Calculated properties

PET-MAD (a learned potential that was trained on r2SCAN), at its own relaxed structure and not DFT's run on zirconium tetrachloride [P2/c] finished: V/N = 29.2 A^3/atom [experiment: volume = 27.82 Å³/atom (diffraction)]
DFT (LDA) run on Ba3Ho2P4S16 [Pbcn] finished: V/N = 23.0 A^3/atom [experiment: volume = 24.58 Å³/atom (293 K, diffraction)]
optB88-vdW run on geikielite (MgTiO3) [R-3] finished: V/N = 10.4 A^3/atom [experiment: volume = 10.25 Å³/atom (diffraction)]
LAK run on double perovskite tricalcium tungstate finished: V/N = 13.0 A^3/atom [experiment: volume = 12.91 Å³/atom (diffraction)]
rVV10 run on trigonal antimony triiodide finished: V/N = 41.8 A^3/atom [experiment: volume = 42.20 Å³/atom (diffraction)]
AM05 run on Pb₃BiV₃O₁₂ [Cc] finished: V/N = 16.8 A^3/atom
revPBE run on Y2C electride [R-3m] finished: V/N = 23.5 A^3/atom [experiment: volume = 22.71 Å³/atom (diffraction)]
r2SCAN+rVV10 run on jadarite NaLiHSiB₃O₈ finished: V/N = 9.7 A^3/atom [experiment: volume = 9.90 Å³/atom (298 K, diffraction)]
SCAN run on TbInO3 [P63cm] finished: V/N = 14.0 A^3/atom [experiment: volume = 14.14 Å³/atom (273 K, diffraction)]
PBE+D3 run on rock-salt holmium nitride finished: V/N = 14.2 A^3/atom [experiment: volume = 14.47 Å³/atom (diffraction)]
r2SCANh run on full-Heusler Ru₂MnGe finished: V/N = 13.3 A^3/atom
vdW-DF2 run on Ba₂BiInS₅ [Cmc2₁] finished: V/N = 30.0 A^3/atom [experiment: volume = 27.36 Å³/atom (293 K, diffraction)]
vdW-DF2 run on sursassite (Mn₂Al₃Si₃O₁₁(OH)₃) finished: V/N = 9.7 A^3/atom [experiment: volume = 9.33 Å³/atom (diffraction)]
optB86b-vdW run on beta-Ti3Au [Pm-3n] finished: V/N = 16.2 A^3/atom [experiment: volume = 16.54 Å³/atom (diffraction)]
hybrid DFT (HSE06) run on IrS2 [Pnma] finished: V/N = 16.5 A^3/atom [experiment: volume = 16.54 Å³/atom (diffraction)]
PET-MAD (a learned potential that was trained on r2SCAN), at its own relaxed structure and not DFT's run on zinc-blende ZnS finished: V/N = 19.6 A^3/atom [experiment: volume = 20.51 Å³/atom (diffraction)]